We ran HSEsol on monoclinic Ca2MoO5 [No. 5] (external pressure of 6 GPa) and found that its calculated direct band gap is 4.720 eV.

When tetragonal Cs2SrF4 [No. 139] (+1% biaxial strain parallel to (001)) is calculated with HISS+SOC, the calculated direct band gap is 8.601 eV, the total energy per atom referenced to zero strain is 1.006 meV atom⁻¹ and the mean in-plane normal stress in the tension-positive convention is 0.654 GPa.

We ran WC on SiSn [P-6m2] (remark: doubtful: the gap is so narrow that the bands may be crossed or inverted) and found that its calculated direct band gap is 0.081 eV.

When LuHfNO2 [I212121] is calculated with LDA, the calculated direct band gap is 2.792 eV.

When kesterite Ag2ZnSiS4 (+1.6% axial strain along [110] at fixed cross-section) is calculated with HSE06, the calculated direct band gap is 2.909 eV, the total energy per atom referenced to zero strain is 1.624 meV atom⁻¹ and the axial stress under uniaxial loading (tensile positive) is 1.518 GPa. In the lab, unstrained Ag2ZnSiS4 (Pc) shows an optical gap of 3.28 eV (at an unstated temperature, by diffuse reflectance spectroscopy).

We ran HSE06 on hexagonal ZnS ([0001]–[11-20] shear strain: +4.5%) and found that its calculated direct band gap is 3.381 eV. In experiments on unstrained ZnS (2H, P63mc), the band gap is 3.91 eV (2 K, gap at Gamma).

When orthorhombic BaLaCuS3 [No. 63] is calculated with HSE06, the calculated direct band gap is 2.526 eV.

When Sc2BAlN4 [P3m1] is calculated with PBEsol, the calculated direct band gap is 2.825 eV.

We ran LDA on orthorhombic Bi2GeO5 [No. 36] (+1.5% biaxial strain parallel to (100)) and found that its calculated direct band gap is 2.303 eV. In the lab, Bi2GeO5 (orthorhombic, Cmc21) shows an optical gap of 3.35 eV (powder, nanostructure, from absorption edge near 370 nm, nanosheet microflowers, UV-vis diffuse reflectance).

We ran TASK on cubic VPtGa [No. 216] and found that its calculated direct band gap is 0.693 eV.

We ran RS-DDH on ZnSiO3 [Ibam] and found that its calculated direct band gap is 7.599 eV.

We ran HSE06 on monoclinic Ga3BiSe4Te2 [No. 8] (in the BiSb3Se4Te2 lattice) and found that its calculated direct band gap is 0.646 eV.

When CaSnF6 [P312] (at 8 GPa) is calculated with optB88-vdW, the calculated direct band gap is 5.950 eV.

We ran HSE12 on cubic PbTiO3 [No. 221] (in the PbWO3 lattice) and found that its calculated direct band gap is 3.174 eV.

When Ba2YSbO6 [R-3] (on the lattice of Ba2BiSbO6) is calculated with PBEsol0, the calculated direct band gap is 5.855 eV.

We ran HISS on rhombohedral Hg2Cd3S4Se [No. 160] (+3% biaxial strain parallel to (0001)) and found that its calculated direct band gap is 1.155 eV, its total energy per atom referenced to zero strain is 14.74 meV atom⁻¹ and its mean in-plane normal stress in the tension-positive convention is 2.989 GPa.

We ran LDA on InAl5As3Sb3 [P3m1] (-1.5% biaxial strain in the (11-20) plane) and found that its calculated direct band gap is 0.246 eV.

When orthorhombic Hg3MgSeTe3 [No. 25] is calculated with GW (G0W0 from r²SCAN), the calculated direct band gap is 0.466 eV.

When MgO [Fm-3m] (+1.6% uniaxial strain along [110]) is calculated with PBE0, the calculated direct band gap is 7.055 eV. Experiment gives unstrained MgO (rock-salt, Fm-3m) a band gap of 7.8 eV (approximate).

When cubic ZrAuIn [No. 216] is calculated with evGW@r²SCAN, the calculated direct band gap is 1.018 eV.

We ran HSE06 on hexagonal ScN [No. 187] and found that its calculated direct band gap is 0.893 eV. Experiment gives ScN (rock-salt, Fm-3m) a smallest direct gap of 2.1 eV.

When rhombohedral Ga3AlPAs3 [No. 160] is calculated with HSE06, the calculated direct band gap is 1.836 eV.

We ran HSE06 on Na3Li2I5 [Imm2] and found that its calculated direct band gap is 4.358 eV.

We ran r²SCAN+D3(BJ) on 2H-WSe2 ([11-20]–[0001] shear strain: +5.4%) and found that its calculated direct band gap is 1.606 eV. Experimentally, unstrained WSe2 (2H, P63/mmc) has a smallest direct gap of 1.71 eV (77 K, A exciton transition energy, exciton binding not added).

When rhombohedral RbLaTl2Br6 [No. 146] is calculated with GW (G0W0 from HSE06), the calculated direct band gap is 6.280 eV.

When tetragonal GaAlN2 [No. 129] is calculated with HSE06, the calculated direct band gap is 3.673 eV.

We ran DD-r²SCANH on Rb2TaNbO6 [R3m] (on the lattice of K2TaNbO6) and found that its calculated direct band gap is 3.699 eV.

When In2SSe2 [Imm2] is calculated with HLE17, the calculated direct band gap is 1.362 eV.

We ran HSE06 on antiperovskite Ca3SnO [Pm-3m] (+1.5% biaxial strain in the (111) plane) and found that its calculated direct band gap is 0.421 eV, its total energy per atom referenced to zero strain is 4.519 meV atom⁻¹ and its mean in-plane normal stress in the tension-positive convention is 2.084 GPa.

We ran TASK on tetragonal Sc2InAlN4 [No. 99] (+1.5% biaxial strain parallel to (001)) and found that its calculated direct band gap is 1.251 eV.

We ran DD-r²SCANH on monoclinic CsI2 [No. 12] and found that its calculated direct band gap is 3.239 eV.

When diamond (C) (under uniaxial strain of +2.4% in the [111] direction) is calculated with DD-r²SCANH, the calculated direct band gap is 6.584 eV. When unstrained C (diamond, Fd-3m) is measured, the smallest direct gap is 7.5 eV (approximate).